DFT results

[PET-OMat-S (machine-learned potential)] HfZrIn6 [I4mm]: arithmetic mean of the Voigt and Reuss shear moduli = 32.43 GPa, Young's modulus (Voigt–Reuss–Hill average) = 85.05 GPa, second-order elastic constant C11 = 126.8 GPa, second-order elastic constant C12 = 46.26 GPa, second-order elastic constant C13 = 49.31 GPa, second-order elastic constant C33 = 133.5 GPa
[rSCAN] GeSi3C6 [Cm, #8] (remark: doubtful: it includes the strain energy of another functional's geometry): ΔH_f = 0.5 eV/atom
[rev-vdW-DF2] BP [P63/mmc, #194]: frequency of the lowest Γ-point optical mode (negative values denote imaginary frequencies) = 43.76 cm-1
[GGA-PBE] NiIrW2 [Pmmm, #47]: D(E) averaged from about 0.2 eV below to about 0.2 eV above E_F = 0.690 states/eV per atom, mean Fermi velocity ⟨v_F⟩ = 4.012 10⁵ m/s, arithmetic mean of the Voigt and Reuss shear moduli = 133.3 GPa, Young's modulus (Voigt–Reuss–Hill average) = 348.1 GPa, direction-averaged Drude plasma frequency = 5.409 eV, directionally averaged resistivity–mean free path product = 9.470 10⁻¹⁶ Ω m²
[GGA-PBEsol] ZrSnSr2O6 [P4/mmm, #123]: mean atomic volume = 14 A^3/atom
[WC] O3-CrKS2, collinear AFM, moments changing sign from one (0001) plane to the next: largest on-site spin moment = 3.125 Bohr magnetons [experimental value: CrKS2 (R-3m): ordered moment 3.04 μB (for Cr, by neutron scattering)]
[GGA-PBEsol] FeRuSr2O6 [P4/mmm, #123]: mean atomic volume = 12 A^3/atom
[rev-vdW-DF2] B3N2P [P-6m2]: calculated VBM–CBM gap = 0.2 eV
[GGA-PBEsol] NiMn [P4/mmm], -0.75% uniaxial strain along [001]: average strain perpendicular to the loading direction = 0.335 %
[PET-OMAD-S+D3(BJ) (machine-learned potential)] CdIn2Se4 [P-42m], +6.75% shear strain between [110] and [001]: strain energy E_s = 8.912 meV per atom, shearing stress = 1.573 GPa
[WC] PbBaO2S [P4/mmm, #123]: calculated VBM–CBM gap = 0.0 eV
[MACE-MPA-0 (machine-learned potential)] Ga2HgCa2O6 [R-3m, #166]: frequency of the lowest Γ-point optical mode (negative values denote imaginary frequencies) = -201.1 cm-1